Simulation summary

Q: What does PBEsol give for Lu6 S1 Se1 Te1 [#8]?
A: The volume is 23.7 Å³ per atom.

Q: What does WC give for B2 Ca1 La1 Ni6 Pt2 [#191] (under biaxial strain of +1% in the (0001) plane)?
A: The volume is 13.5 Å³ per atom.

Task: estimate the r2SCAN result for La3 N1 Zn1 [#123].
Answer: volume 24.5 Å³ per atom

Q: What does PBEsol give for Ag1 Au1 Ga4 La2 [#38]?
A: The volume is 20.4 Å³ per atom.

Q: What does HSE06 give for Ru8 W1 [#139]?
A: The volume is 13.6 Å³ per atom.

Q: What does MACE-MPA-0 (machine-learned potential) give for double perovskite Ba2FeMoO6 [Fm-3m] (-0.8% biaxial strain in the (110) plane)?
A: The volume is 13.7 Å³ per atom.
As measured, unstrained Ba2FeMoO6 (Fm-3m) has a volume of 13.13 Å³/atom (diffraction).

Task: estimate the PET-OMat-S (machine-learned potential) result for Cu9 In1 Sn2 [#123].
Answer: volume 14.4 Å³ per atom

Q: What does r2SCAN+SOC give for Ag2 Mg1 Pd4 Zn1 [#123]?
A: The volume is 15.3 Å³ per atom.

Task: estimate the PBEsol result for La1 O1 S2 Sc1 [#129].
Answer: volume 19.6 Å³ per atom

Q: What does PET-MAD-S 1.6 (machine-learned potential) give for Cu1 Hf1 Ti1 [#129] (under biaxial strain of -0.75% in the (110) plane)?
A: The volume is 16.6 Å³ per atom.

Q: What does rSCAN give for Mg1 Pb1 Sn1 Te3 [#156]?
A: The volume is 31.3 Å³ per atom.

Q: What does N12 give for Pt7 Ta6 [#166]?
A: The volume is 16.3 Å³ per atom.

Q: What does PBEsol give for As2 Ga3 In1 P2 [#156]?
A: The volume is 22.7 Å³ per atom.

Task: estimate the PBEsol result for O6 Sc1 Sn2 Ta1 [#123].
Answer: volume 13.1 Å³ per atom

Task: estimate the HSE06+D3 result for I4 Sn1 [#121].
Answer: volume 51.6 Å³ per atom
In experiments on I4 Sn1 (Pa-3), the volume is 46.07 Å³/atom (diffraction).

Task: estimate the GFN1-xTB (tight binding) result for As1 Ga2 In1 P2 [#25].
Answer: volume 23.7 Å³ per atom

Task: estimate the PBEsol result for Ag1 Y2 [#189] (4 GPa).
Answer: volume 24.8 Å³ per atom

Q: What does r2SCAN give for TiVCSi [P-3m1] (-0.8% uniaxial strain along [0001])?
A: The volume is 12.0 Å³ per atom.

Q: What does PET-OMat-S (machine-learned potential) give for Fe2 Hf1 Mg4 Rh8 Zr1 [#139]?
A: The volume is 15.2 Å³ per atom.

Q: What does LDA give for As2 Ce1 Ru2 [#139]?
A: The volume is 17.2 Å³ per atom.

Q: What does OFR2 give for ordered In$_{0.5}$Ga$_{0.5}$As [#156] (under biaxial strain of +1.6% in the (10$\bar{1}$0) plane)?
A: The volume is 25.8 Å³ per atom.

Task: estimate the PBEsol result for Au1 Cu2 Ga1 S4 [#121] (under biaxial strain of +2% in the (001) plane).
Answer: volume 19.1 Å³ per atom

Task: estimate the PET-MAD-S 1.6 (machine-learned potential) result for Mg2Cd2ZnTe5 [R3m].
Answer: volume 26.7 Å³ per atom

Task: estimate the EAM (force field) result for Fe1 Ni1 Pd1 [#107].
Answer: volume 12.6 Å³ per atom

Task: estimate the PET-MAD-S 1.6 (machine-learned potential) result for Ag2 Be1 Se4 Sn1 [#121] (under biaxial strain of +2% in the (001) plane).
Answer: volume 25.0 Å³ per atom

Task: estimate the rev-vdW-DF2 result for S3 Se1 Sn4 Te4 [#8].
Answer: volume 28.0 Å³ per atom

Q: What does r2SCAN give for O4 Pd1 Tc1 [#14] (under biaxial strain of +3% in the (001) plane)?
A: The volume is 11.3 Å³ per atom.

Task: estimate the r2SCAN result for Cd1 Mg1 O4 Zn2 [#156].
Answer: volume 12.9 Å³ per atom

Task: estimate the PBEsol result for Al1 N4 Sc2 Y1 [#12] (under biaxial strain of +2% in the (010) plane).
Answer: volume 11.7 Å³ per atom

Q: What does LDA give for orthorhombic SiSe2 [Ibam] (-1.5% biaxial strain in the (001) plane) (remark: doubtful: it relaxed to a cell whose proportions differ from the given one's by over 8%)?
A: The volume is 25.0 Å³ per atom.
In experiments on unstrained SiSe2 (Ibam), the volume is 28.28 Å³/atom (diffraction).

Q: What does PBEsol give for Au1 Fe1 Pd4 [#47] (parallel spin configuration)?
A: The volume is 14.6 Å³ per atom.

Q: What does EAM (force field) give for FeCoNi14 [Amm2]?
A: The volume is 11.0 Å³ per atom.